Compound & Symmetry & System & Method & Result & observed \\
\hline
InGaNSb & Pmm2 & - & PBEsol & B_0 76 GPa & - \\
beta-NaS & - & external pressure of 4 GPa & PBE & a-axis length 4.356 Å; c 9.746 Å; density 2.283 g/cm³; avg. NN distance r_NN 2.478 Å; distance from sulfur to the closest atom in its first coordination shell 2.158 Å; first-shell S bond distance (max.) 2.158 Å & NaS (β, Li2O2 type, P63/mmc) at ambient pressure: density = 2.05 g/cm³; NaS (P63/mmc) at ambient pressure: a = 4.494, c = 10.228 Å (X-ray rotation and powder photographs) \\